Calculated properties

| formula | symmetry | system | theory | remark | result | expt. |
|---|---|---|---|---|---|---|
| MgCo7O8 | P3m1 | +1.5% uniaxial strain along [0001], other dimensions held | PBE | not the ground state | largest single-site spin moment (m$_{max}$) 2.556 μ_B; energy relative to the unstrained structure 1.550 meV atom⁻¹; uniaxial normal stress (compression negative) 3.101 GPa | - |
| Pb2CuZnO4 | P4/mmm | - | LDA | - | ΔH$_{f}$ -0.96 eV per atom | - |
| Cs$_{2}$AgYF$_{6}$ | P4/mmm | P4/mmm-type order, 67% pairs of dissimilar atoms | PET-OMAD-S (machine-learned potential) | - | energy relative to the Fm$\bar{3}$m ordering 30.08 meV atom⁻¹ | - |
| Hg$_{4}$TeSe$_{2}$S | P$\bar{4}$2m | in the unit cell of Cd$_{4}$TeSe$_{2}$S | PW91 | - | computed band gap 0.00 eV | - |
| Ge$_{3}$N$_{4}$ | I$\bar{4}$3d | - | SevenNet-0+D3(BJ) (machine-learned potential) | - | ΔH$_{f}$ -0.18 eV per atom | Ge3N4 (phase not stated): formation enthalpy = -15.7 kcal/mol (298 K) |
| MgZnSc$_{4}$O$_{8}$ | F$\bar{4}$3m | - | PBEsol | - | harmonic mean of the directional hole effective masses 1.062 m_0 | - |
| NbSSe | R3m | - | PBE+D3(BJ) | - | ΔH$_{f}$ -1.02 eV per atom | - |
| SbGa$_{2}$BN$_{4}$ | Cm | pressurized to 5 GPa | PBE+rVV10L | - | density of states N(E) averaged over approximately E$_{F}$ ± 0.2 eV 0.091 states/eV per atom | - |
| 2H-MoTe$_{2}$ | - | biaxially strained by -2% in the (0001) plane | GW (G0W0@LDA) | - | computed band gap 0.99 eV | unstrained MoTe2 (P63/mmc): band gap = 1.0 eV (indirect, bulk) |
| ZrTiO$_{4}$ | P$\bar{4}$m2 | - | r2SCANh | - | computed lowest direct bandgap 3.628 eV | ZrTiO4 (alloy, Pbcn): band gap = 3.65 eV (diffuse reflectance at room temperature) |
| Be$_{3}$La$_{2}$P$_{4}$ | P$\bar{6}$m2 | - | PBE+D3 | - | atomic volume 21.8 Å³/atom | - |
| ScGa$_{4}$Al$_{3}$N$_{8}$ | Pm | - | r2SCAN | - | atomic volume 11.4 Å³/atom | - |
| W2SSeTe2 | P3m1 | biaxially strained by -3% in the (0001) plane | r2SCAN+D3(BJ) | - | harmonic mean of the directional hole effective masses 1.199 m_0; energy relative to the unstrained structure 28.12 meV atom⁻¹; direction-averaged in-plane stress σ$_{ip}$ (positive for tension) -7.072 GPa | - |
| GaBNP | P3m1 | - | rev-vdW-DF2 | - | density of states N(E) averaged over approximately E$_{F}$ ± 0.2 eV 0.152 states/eV per atom; average Fermi velocity 11.91 10⁵ m/s | - |
| RuCoSi$_{4}$ | P4/mmm | - | r2SCAN | - | density of states N(E) averaged over approximately E$_{F}$ ± 0.2 eV 0.357 states/eV per atom; shear modulus (VRH average) 69.53 GPa; Young's modulus (Voigt–Reuss–Hill average) 186.5 GPa; C$_{11}$ 271.8 GPa; C$_{12}$ 126.4 GPa; C$_{13}$ 178.6 GPa | - |
| Fe$_{9}$CoPt$_{2}$ | P2/m | - | r2SCAN | - | density of states N(E) averaged over approximately E$_{F}$ ± 0.4 eV 0.512 states/eV per atom; DOS spin polarization near E$_{F}$ -50.22 %; largest single-site spin moment (m$_{max}$) 3.032 μ_B | - |
| Pb$_{3}$SeO$_{6}$ | Cmcm | - | r2SCAN+rVV10 | doubtful | harmonic mean of the directional hole effective masses 4.150 m_0 | - |
| alpha-GaN | - | - | CHGNet 0.3.0+D3(BJ) (machine-learned potential) | - | atomic volume 11.5 Å³/atom | volume = 11.52 Å³/atom (diffraction) |
| PbGe$_{2}$SiO$_{8}$ | C2 | ε_[100] = +0.5%, uniaxial | PBE | - | effective mass of electrons 0.69 m_0 | - |
| Pb$_{2}$HfSnO$_{6}$ | Pmm2 | - | MACE-MPA-0 (machine-learned potential) | - | atomic volume 14.5 Å³/atom | - |
| cubic PbHfO$_{3}$ | Pm$\bar{3}$m | starting symmetry: Pmmm | PBEsol | without LO-TO splitting | ω$_{max}$(Γ) 580 cm-1 | - |
| ZrSi | P6$_{3}$/mmc | biaxially strained by +1.6% in the (0001) plane, cell otherwise fixed | LDA | - | energy relative to the unstrained structure 6.922 meV atom⁻¹; direction-averaged in-plane stress σ$_{ip}$ (positive for tension) 3.483 GPa | - |
| Ga$_{3}$Al$_{2}$InN$_{3}$P$_{3}$ | P31m | - | LDA | - | ΔH$_{f}$ -0.62 eV per atom | - |
| ZrSiC$_{2}$ | P6$_{3}$mc | - | PBE | - | atomic volume 13.4 Å³/atom | - |
| WMoO$_{6}$ | Pmm2 | ε_[100] = +1.5%, uniaxial | PBE | - | distance from tungsten to the furthest atom in its first coordination sphere 1.930 Å; mean ε$_{trans}$ -0.411 % | - |
| BaGa$_{2}$H$_{2}$ | P$\bar{3}$m1 | - | PET-OMat-S (machine-learned potential) | - | atomic volume 17.9 Å³/atom | volume = 17.40 Å³/atom (diffraction) |
| MgZnO$_{2}$ | P3m1 | ε_[11$\bar{2}$0] = -1.5%, uniaxial | rigid-ion Morse (force field) | - | atomic volume 11.8 Å³/atom | - |
| SnSi$_{4}$C$_{5}$ | R3m | biaxially strained by +1% in the (0001) plane, cell otherwise fixed | GFN1-xTB (tight binding) | - | harmonic mean of the directional hole effective masses 1.180 m_0; energy relative to the unstrained structure 3.721 meV atom⁻¹; direction-averaged in-plane stress σ$_{ip}$ (positive for tension) 4.983 GPa | - |
| Cs$_{4}$BaBr$_{6}$ | R$\bar{3}$c | ε_[11$\bar{2}$0] = +1.2%, uniaxial | PBEsol | - | energy relative to the unstrained structure 0.309 meV atom⁻¹; uniaxial normal stress (compression negative) 0.203 GPa | - |
| RhPtTi2 | P4/mmm | - | PBEsol | - | atomic volume 14.9 Å³/atom | - |
| Pb$_{2}$HfTiO$_{6}$ | P4/mmm | - | PBE | doubtful | harmonic mean of the directional hole effective masses 0.458 m_0 | - |
| InGaS$_{2}$ | P$\bar{3}$m1 | biaxially strained by +0.75% in the (0001) plane | PBE+D3(BJ) | doubtful | mean high-frequency relative permittivity 6.869; mean long-wavelength refractive index 2.621 | - |